{"formula": "ordered InP0.5Sb0.5", "sg": "P3m1, trigonal", "case": "(11-20) face, 8.7 Å film", "xc": "DFT (PBEsol)", "ionization potential [eV]": 4.97}
{"formula": "M-yttrium tantalate", "sg": "C2/c, monoclinic", "case": "(0 1 0) face, 16.6 Å film", "xc": "DFT (PBEsol)", "ionization potential [eV]": 6.97}
{"formula": "zinc-blende cadmium telluride", "case": "(1 1 0) face, 4.7 Å film", "expt.": "ionisation energy = 5.78 eV ((110) face, photothreshold)", "xc": "LAK", "ionization potential [eV]": 5.56}
{"formula": "bismuth oxytelluride (Bi2O2Te)", "sg": "I4/mmm, tetragonal", "case": "(1 0 1) face, 11.4 Å film", "xc": "DFT (PBEsol)", "ionization potential [eV]": 3.96}
{"formula": "InBTeF4", "sg": "F-43m", "case": "(110) surface, 5.4 Å film", "xc": "r2SCAN+SOC", "remark": "doubtful: the cells may differ in a second way, such as a distortion that only some of them made, so their differences needn't come from the stated change", "ionization potential [eV]": 8.11}
{"formula": "lead(II) oxide (PbO)", "sg": "Pmn21, orthorhombic", "case": "isolated sheet, 3 layers", "xc": "PBE+D3(BJ)", "ionization potential [eV]": 4.57}
{"formula": "silver tantalate (AgTaO3)", "sg": "R-3c, rhombohedral", "case": "(11-20) face, 11.0 Å film", "xc": "optB86b-vdW", "ionization potential [eV]": 5.83}
{"formula": "GaInO3", "sg": "R-3, rhombohedral", "case": "(0001) face, 18.8 Å film", "xc": "PBE0@PBE", "ionization potential [eV]": 7.87}
{"formula": "orthorhombic germanium selenide", "case": "isolated sheet, 3 layers", "expt.": "GeSe (orthorhombic (GeS-type, Pnma)): ionisation energy = 5.47 eV (photoemission)", "xc": "DFT (r2SCAN)", "ionization potential [eV]": 4.72}
{"formula": "Sc5AlN6", "sg": "C2/m, monoclinic", "case": "(1 0 0) face, 13.2 Å film", "xc": "HSE06+D3(BJ)", "ionization potential [eV]": 3.82}
{"formula": "CuPt-ordered InAs0.5Sb0.5", "sg": "R3m, rhombohedral", "case": "(11-20) face, 8.8 Å film", "xc": "vdW-DF-C09", "ionization potential [eV]": 4.69}
{"formula": "ordered GaSe0.25S0.75", "sg": "Cm, monoclinic", "case": "isolated sheet, 2 layers", "xc": "r2SCAN+D3(BJ)", "remark": "doubtful", "ionization potential [eV]": 6.11}
{"formula": "TiWO5", "sg": "Pmn21, orthorhombic", "case": "(1 0 0) face, 9.5 Å film", "xc": "DFT (r2SCAN)", "ionization potential [eV]": 6.91}
{"formula": "wurtzite ZnO", "sg": "P63mc", "case": "(10-10) surface, 8.5 Å film", "expt.": "ionisation energy = 7.82 eV ((10-10) face)", "xc": "PBE0@PBE", "ionization potential [eV]": 7.77}
{"formula": "CdH2O2", "sg": "P-3m1", "case": "sheet, 4 layers", "xc": "HSE06@PBE", "ionization potential [eV]": 5.54}
{"formula": "Janus SnSSe", "sg": "P3m1, trigonal", "case": "isolated sheet, 3 layers", "xc": "PBE+D3(BJ)", "remark": "doubtful", "ionization potential [eV]": 5.65}